Calculated properties

Crystal; Space group; System; Theory; Remark; Result; measured
InSc2BN4; Cm, no. 8; -; DFT (PBEsol); without LO-TO splitting; top optical phonon 1021 cm⁻¹; -
ordered Hf0.5Zr0.5O2; P21/c, no. 14; -; MACE-MPA-0 (machine-learned potential); -; volume 13 Å³ per atom; -
WZ InAs; -; -; GFN1-xTB (tight binding); -; volume 28 Å³ per atom; InAs (F-43m): volume = 27.79 Å³/atom (diffraction)
KAg2PS4; I-42m; +3% biaxial strain in the (100) plane, other dimensions held; B3LYP; -; computed band gap 2.5 eV; unstrained KAg2PS4 (I-42m): band gap = 2.92 eV (powder, optical absorption edge)
ZnGeN2; R3m, no. 160; under biaxial strain of +0.8% in the (0001) plane; PET-OMAD-S (machine-learned potential); -; volume 12 Å³ per atom; unstrained ZnGeN2 (Pna21): volume = 11.40 Å³/atom (diffraction)
cubic ZrN; -; -; DFT (PBE); -; "density of states within about 0.2 eV of the Fermi level 0.337 states/eV per atom; mean Fermi velocity 10.10 10⁵ m/s; shear modulus (Hill average) 147.3 GPa; Young's modulus (Hill average) 369.4 GPa; elastic constant C11 529.0 GPa; elastic constant C12 111.1 GPa"; shear modulus = 160 GPa, Young's modulus = 392 GPa (polycrystal, sound velocity), C11 = 471 GPa (rock salt), C12 = 88 GPa (rock salt)
LiAlSbNbO6; Pm, no. 6; -; MACE-MPA-0+D3(BJ) (machine-learned potential); -; volume 12 Å³ per atom; -
Au10SnBi; C2; -0.8% uniaxial strain along [100]; MACE-MPA-0 (machine-learned potential); -; "energy relative to the unstrained cell 0.121 meV/atom; uniaxial stress, positive in tension -0.248 GPa"; -
ordered In1.5Ga0.5SbBi; Cm, no. 8; -; PBE+D3(BJ); doubtful; density of states within about 0.2 eV of the Fermi level 0.040 states/eV per atom; -
Mg2SO; P4/mmm, no. 123; under biaxial strain of -0.5% in the (001) plane; PET-MAD-S 1.6+D3(BJ) (machine-learned potential); -; "energy relative to the unstrained cell 0.518 meV/atom; mean in-plane stress, positive in tension -1.210 GPa"; -
VSnSe4; P-3m1, no. 164; under uniaxial strain of +1.5% in the [11-20] direction; PBE+D3(BJ); -; mean transverse strain -0.541 %; -
TaRu2; Fd-3m, no. 227; -; DFT (PBEsol); -; density of states within about 0.2 eV of the Fermi level 1.174 states/eV per atom; -
α-Ga4GeO8; -; -; r2SCAN meta-GGA; -; mean electron mass 0.28 electron masses; -
Fe7Sn4; P-6m2, no. 187; -; DFT (PBE); -; energy of formation 0.2 eV per atom; -
ordered Si0.5Ge0.5; R3m, no. 160; -; r2SCAN meta-GGA; -; hole mass (harmonic mean over directions) 0.145 m_e; -
GeBrI; -; 2D sheet, +1.5% in-plane biaxial strain; DFT (PBEsol); -; "energy relative to the unstrained cell 2.005 meV/atom; mean in-plane stress, positive in tension 0.470 N/m"; -